Q: What does r2SCAN give for BaSrAg2Zn2 (space group P-3m1, No. 164)?
A: The D(E) averaged from about 0.4 eV below to about 0.4 eV above EF is 0.646 states/eV per atom.

Task: estimate the PBEsol result for Cs3AlGa2Bi3H3 (space group R3).
Answer: speed of sound (shear waves, polycrystal) 1.530 km/s and Debye temperature from elastic constants 164.6 K

Q: What does r2SCAN give for the (111) face of L1₂-ordered Pd3Ag (t_film = 6.8 Å) (remark: doubtful)?
A: The D(E) averaged from about 0.2 eV below to about 0.2 eV above EF is 1.326 states/eV per atom.

Q: What does PBEsol give for the (100) surface of RuPt4Pd3 (space group I4/mmm) (5.8 Å film)?
A: The vacuum work function is 5.4 eV.

Task: estimate the r2SCAN-L result for L12 Fe3Ga (space group Pm-3m).
Answer: volume 12 Å^3/atom
When it is measured, the volume is 12.45 Å³/atom (diffraction).

Task: estimate the LDA result for the (10-11) face of ScCr6Ge6 (space group P6/mmm, No. 191) (t_film = 7.6 Å) (remark: doubtful: the cells may be in different spin or electronic states, so their differences needn't come from the stated change).
Answer: vacuum work function 4.8 eV

Q: What does rMS-RPBEl give for HfNb2TiO8 (space group Pmm2, No. 25)?
A: The D(E) averaged from about 0.4 eV below to about 0.4 eV above EF is 0.263 states/eV per atom.

Q: What does PBEsol give for a calcium-on-scandium substitution in ScAg2CoF7 (space group Imma, No. 74) (1/4 substitution) (remark: not the ground state; doubtful: the cell isn't fully relaxed)?
A: The total spin magnetic moment of the cell is 13 μ_B and the highest spin magnetic moment among all atomic sites is 2.740 μ_B.

Task: estimate the vdW-DF2 result for the (100) surface of BaRuIrGe2 (space group I-4m2) (8.5 Å film) (remark: doubtful: the gap is so narrow that the bands may be crossed or inverted).
Answer: theoretical electronic band gap 0.0 eV

Task: estimate the r2SCAN result for a neutral lutetium-site vacancy (site 2 of 3) in LaY2Lu3O9 (space group Cm, No. 8) (30 atoms/cell).
Answer: theoretical maximum gap around the Fermi energy 3.286 eV and theoretical E_gap (HOMO-LUMO) 0.174 eV

Q: What does PBEsol+U give for the (001) surface of HoAu2 (space group I4/mmm) (4.5 Å film)?
A: The vacuum work function is 4.6 eV.

Task: estimate the r2SCAN result for a neutral silicon-site vacancy (next to 4 Si) in a sheet of Si2Te (24 atoms/cell).
Answer: out-of-plane distance between the outermost atoms 7.226 Å, average outward relaxation of the first-neighbor shell around the defect -0.367 Å and maximum host-atom displacement 1.157 Å

Task: estimate the rVV10 result for Br substituting for O (3-fold site) in orthorhombic CuGeO3 (space group Pmma) (1 in 18) (remark: not the ground state).
Answer: total spin magnetic moment of the cell 5 μ_B and highest spin magnetic moment among all atomic sites 0.629 μ_B

Task: estimate the r2SCAN+SOC result for the (110) face of TiRu2Pt2Al3 (space group P4mm, No. 99) (t_film = 10.9 Å) (remark: doubtful: it includes the strain energy of another functional's geometry).
Answer: surface energy γ 1.8 J m⁻²

Task: estimate the HSE06 result for a tin-on-indium substitution (6-fold site) in In3S4 (space group I4_1/amd, No. 141) (1/12 substitution) (remark: doubtful: this method may have relaxed the cell to another structure than the given one).
Answer: energy of substitution 0.1 eV

Q: What does PBEsol give for a (11-20)-oriented film of Ba5Sr2 (slab thickness ca. 10 Å, Miller indices {110} referred to the underlying cubic lattice)?
A: The vacuum work function is 2.5 eV.